1. MgZn2O3 (P3m1): r2SCAN lowest zone-center optical phonon frequency (negative if imaginary) 57.27 1/cm, direction-averaged optical dielectric constant 3.719, directionally averaged long-wavelength refractive index 1.928
2. Li3 Nb1 S2 Se2 (Cmm2, no. 35): PBEsol (remark: without LO-TO splitting) ω_max(Γ) 478 1/cm
3. Na2 O3 Pd1 (C2/m, no. 12): RPA@r2SCAN (remark: doubtful: it includes the strain energy of another functional's geometry) enthalpy of formation -1.2 eV atom⁻¹
4. ordered Cs₀.₅Rb₀.₅Ag₃Te₂ (C2/m, no. 12), -0.8% axial strain in the [001] direction: LDA (remark: doubtful: the result may have an error that comes from the set-up or the analysis) directionally averaged hole effective mass (harmonic mean) 0.570 m_e
5. double perovskite Ba₂MgUO₆, biaxially strained by +2% in the (111) plane: r2SCAN+SOC theoretical energy band gap 2.0 eV
6. SrPbCl6 (R-3): DD-PBE0 theoretical energy band gap 3.7 eV
7. Au1 Cu3 Sn6 (R3̄m, no. 166): HSE06 N(E) within ~0.2 eV of E_F 0.365 states/eV per atom
8. Cd3Hg3S4Te2 (P3m1): Stillinger-Weber (force field) lowest zone-center optical phonon frequency (negative if imaginary) 26.00 1/cm
9. Bi2 K1 O1 P2 Rb1 (I4mm, no. 107): HSE06 theoretical energy band gap 0.0 eV
10. Cl6 In1 Lu1 Pb1 (P312, no. 149): r2SCAN0 theoretical minimum direct band gap 5.632 eV
11. C1 Te2 (P4₂/mnm, no. 136), at 0.5 GPa: PBEsol+D3(BJ) theoretical minimum direct band gap 0.482 eV
12. MgY2Ni4Si3 (P-4m2): PET-OMat-S (machine-learned potential) lowest zone-center optical phonon frequency (negative if imaginary) 90.76 1/cm
13. Cl1 Eu1 H1 (P4/nmm, no. 129), -0.5% axial strain in the [110] direction: r2SCAN largest atomic spin magnetic moment 6.802 μB, total energy per atom referenced to zero strain 0.110 meV atom⁻¹, σ (uniaxial, tension positive) -0.380 GPa
14. Heusler MnCo₂Sn, biaxially strained by +1.5% in the (111) plane: MACE-MPA-0 (machine-learned potential) volume per atom 14 Å^3/atom [measured: unstrained MnCo2Sn (Fm-3m): volume 13.57 Å³/atom (diffraction)]
15. Se2 Sr2 Te1 (I4/mmm, no. 139), at 3 GPa: PBEsol m_e* 0.30 m_e
16. Ce1 P4 Rh4 Y3 (C2, no. 5), biaxially strained by -1% in the (001) plane: r2SCAN total energy per atom referenced to zero strain 2.611 meV atom⁻¹, average in-plane stress (tensile positive) -2.206 GPa
17. Cl6 Cs2 Ir1 Na1 (Fm3̄m, no. 225): PBEsol directionally averaged hole effective mass (harmonic mean) 2.543 m_e
18. Fe2 Sn2 Zr1 (I4/mmm, no. 139): PET-OMat-S (machine-learned potential) (remark: without LO-TO splitting) ω_max(Γ) 225 1/cm
19. Ga5Al2As4Sb3 (R3m): PET-OMAD-S (machine-learned potential) enthalpy of formation -0.2 eV atom⁻¹
20. Hf1 Mg3 Rh8 (P3m1, no. 156): MACE-MPA-0 (machine-learned potential) G_Hill 40.42 GPa, modulus of elasticity (Hill average) 111.2 GPa, C11 223.6 GPa, C12 115.1 GPa, C13 102.3 GPa, C33 255.8 GPa
21. ordered Si₀.₅Ge₀.₄Sn₀.₁ (Imm2, no. 44), at 6 GPa: r2SCAN (remark: doubtful: the gap is so narrow that the bands may be crossed or inverted) theoretical energy band gap 0.1 eV
22. C₈H₇BrO₂ (P1̄, no. 2), biaxially strained by -1% in the (001) plane: r2SCAN+D3(BJ) theoretical energy band gap 2.6 eV
23. Br6 Os1 Tl1 (R3̄m, no. 166): PBEsol net magnetic moment μ 0.0 μ_B/atom
24. S4 Se2 Sn2 V1 (C2/m, no. 12), cell parameters taken from TaSn₂S₄Se₂: r2SCAN+rVV10 N(E) within ~0.2 eV of E_F 0.442 states/eV per atom, spin polarization P close to the Fermi level 64.02 %, largest atomic spin magnetic moment 1.490 μB
25. ordered Pd₄Se₀.₅S₀.₅ (P4̄, no. 81): BEEF-vdW N(E) within ~0.2 eV of E_F 0.504 states/eV per atom
26. Ca1 La3 Pt2 Si2 (P1̄, no. 2): r2SCAN N(E) within ~0.4 eV of E_F 0.658 states/eV per atom, ΔE relative to the Pm configuration 2.473 meV atom⁻¹
27. Cu2 S1 Se3 Si1 Zn1 (Cm, no. 8), Cm ordering, 67% unlike pairs: HSE06 theoretical energy band gap 1.8 eV
28. Mo1 Os1 Ta2 (Fm3̄m, no. 225), biaxially strained by +4.5% in the (111) plane: r2SCAN volume per atom 17 Å^3/atom
29. H2 Si1 Sr3 (Cmcm, no. 63): PBEsol lowest zone-center optical phonon frequency (negative if imaginary) 42.83 1/cm
30. O1 Sn1 (I4/m, no. 87): r2SCAN+rVV10 unit-cell parameter a 10.21 Å, c 3.258 Å, density ρ 5.264 g/cc, mean nearest-neighbor separation 2.104 Å [measured: O1 Sn1 (tP4, P4/nmm): density 6.45 g/cm³]
31. GeSn3S6Te2 (P3m1), +3.38% shear strain between [11-20] and [1-100]: rev-vdW-DF2 total energy per atom referenced to zero strain 1.582 meV atom⁻¹, shear stress τ 0.649 GPa
32. Cl1 Ge1 H3 (Cmc2₁, no. 36): MS0 (remark: doubtful) directionally averaged hole effective mass (harmonic mean) 1.706 m_e